At the PBE level, L12 CoPt₃ shows a spin moment of cobalt of 2.12 μ_B and a spin moment of platinum of 0.11 μ_B. When CoPt3 (Pm-3m) is measured, the ordered moment is 1.64 μB (L1_2 ordered, for Co, bulk, chemically ordered, polarized neutron scattering) and the ordered moment is 0.26 μB (for Pt, polarized neutron diffraction). At the revPBE level, cobalt monoboride (Pnma) shows a spin moment of cobalt of 0.00 μ_B. At the vdW-DF3-opt2 level, cobaltous bromide (P3̄m1) shows a spin moment of cobalt of 2.42 μ_B. In the lab, it shows an ordered moment of 2.86 μB (for Co, 4.2 K). At the r2SCAN+D4 level, α-cobalt metal (P6₃/mmc) shows a spin moment of cobalt of 1.88 μ_B. Experimentally, Co (P63/mmc) has an ordered moment of 1.71 μB (powder, for Co). At the HSEsol level, CdI2-type cobaltous iodide shows a spin moment of cobalt of 2.60 μ_B. According to r2SCAN0, columbite cobalt(II) niobate has a spin moment of cobalt of 2.66 μ_B. At the LDA level, Co2FeGa (Fm-3m) shows a spin moment of cobalt of 1.16 μ_B and a spin moment of iron of 2.63 μ_B. According to RPBE, spinel cobalt(II) chromite (Fd3̄m) has a spin moment of cobalt of 2.28 μ_B and a spin moment of chromium of 2.40 μ_B. According to rev-vdW-DF2, full-Heusler Co₂VGa has a spin moment of cobalt of 0.92 μ_B and a spin moment of vanadium of 0.21 μ_B. At the optB88-vdW level, Heusler Co2TiSn (Fm-3m) shows a spin moment of cobalt of 1.04 μ_B and a spin moment of titanium of 0.02 μ_B. As measured, Co2TiSn (Fm-3m) has an ordered moment of 1.03 μB (for Co, Moment per Co). According to LAK, inverse spinel cobalt ferrite (Imma) has a spin moment of cobalt of 2.57 μ_B and a spin moment of iron of 3.90 μ_B. According to PBE+D3, linnaeite (cobalt(II,III) sulfide) (remark: D3 may have made this false) has a spin moment of cobalt of 0.00 μ_B.